Computed values

* MnLaSi$_2$ [Cmcm], (100) plane strained biaxially by -1%: AM05 net magnetization 0.4 Bohr magnetons per atom [experiment: unstrained MnLaSi2 (Cmcm): saturation moment per atom 0.45 μB (powder, 4.2 K, magnetisation extrapolated to infinite field)]
* Cu$_2$SnCdO$_4$ [C2]: revPBE (remark: doubtful: the run may have ended in a false, metastable or unconverged electronic or spin state) net magnetization 0.0 Bohr magnetons per atom
* Eu3Ir4Pb4 [I-43m]: PBE+U net magnetization 1.9 Bohr magnetons per atom
* GaCr$_3$O [Pm-3m], using the Cr$_3$GaN cell parameters: PBEsol net magnetization 0.0 Bohr magnetons per atom
* K5Cr8O16 [P-1]: PBE+U net magnetization 0.7 Bohr magnetons per atom
* FeZr$_2$Se$_2$S$_2$ [Cm], (001) plane strained biaxially by +1%: PBE net magnetization 0.3 Bohr magnetons per atom
* MnLiF$_3$ [Pccn]: WC net magnetization 1.0 Bohr magnetons per atom
* CrCo$_2$CuO$_4$ [C2/m], (001) plane strained biaxially by -0.5%: LDA net magnetization 0.5 Bohr magnetons per atom